DFT results

According to PBEsol, Ge2Si2C in R3m has a c33 of 238.7 GPa, a c44 of 43.58 GPa, a Hill-averaged Poisson ratio of 0.281, an empirically predicted hardness HV of 7.412 GPa, a longitudinal sound speed in the polycrystalline material of 6.166 km/s and a S-wave velocity of the polycrystalline material of 3.404 km/s.

At the PBEsol level, Ge7Sb in R3m (remark: doubtful: the cell and its end members may not have kept one structure) shows a mixing energy relative to Sb and Ge in the R-3m structure of 40.16 meV atom⁻¹.

According to r2SCAN, Sn2Ge9C in No. 156 has a ΔHf of 0.31 eV per atom.

According to OFR2, LaCu2InO4 in P-3m1 (-3% biaxial strain in the (0001) plane) has a mean atomic volume of 15.3 Å3/atom.

At the PET-OMAD-S+D3(BJ) (machine-learned potential) level, AgCuIn2S2Te2 in No. 5 shows a ΔHf of -0.28 eV per atom.

According to PET-OMat-S+D3(BJ) (machine-learned potential), Al3NP2 in No. 156 (remark: without LO-TO splitting) has a highest optical phonon frequency at Γ of 672 cm^-1.

At the PBEsol+D3 level, cubic BaSnO3 shows a computed minimum vertical band gap of 1.049 eV. Experimentally, it has a smallest direct gap of 3.57 eV (cubic perovskite, single crystal, 300 K, STEM-EELS).

According to r2SCAN, ordered Al0.75In0.25As in No. 215 (at 6 GPa) has a lattice constant a of 5.642 Å, a ρ of 4.580 g/cm³, a ⟨dNN⟩ of 2.427 Å, a distance from aluminum to the closest atom in its first coordination shell of 2.409 Å, a longest Al–neighbour distance in the first coordination sphere of 2.409 Å and a ΔV/V0 of -6.970 %.